Computed values

In the lab, SiO2 (P42/mnm) shows a C33 of 775 GPa (stishovite, Brillouin scattering), a C44 of 252 GPa (stishovite (rutile structure), 298 K), a Poisson's ratio of 0.217 (stishovite), a longitudinal speed of sound of 11.9 km/s (stishovite), a transverse speed of sound of 7.174 km/s (polycrystal, ultrasonic) and a Debye temperature of 1183 K (single crystal, from elastic constants, mean sound speed from measured single-crystal elastic constants). DFT-PBEsol gives stishovite (SiO2) (P42/mnm) a second-order elastic constant C33 of 720.5 GPa, a second-order elastic constant C44 of 244.1 GPa, a Poisson's ratio (Voigt–Reuss–Hill average) of 0.208, an aggregate compressional wave velocity VP of 11.67 km s⁻¹, a polycrystalline shear wave velocity of 7.084 km s⁻¹ and a θD from elastic constants of 1174 K. Experiment gives Pd (Fm-3m) at ambient pressure a plasma energy of 5.5 eV. DFT-PBEsol gives face-centered cubic Pd (at 10 GPa) a DOS near EF (about ±0.2 eV) of 2.030 states/eV per atom, a mean carrier speed at the Fermi energy of 3.134 10⁵ m/s, an isotropically averaged Drude plasma energy of 7.817 eV and a bulk resistivity × MFP, directional mean of 3.902 10⁻¹⁶ Ω m².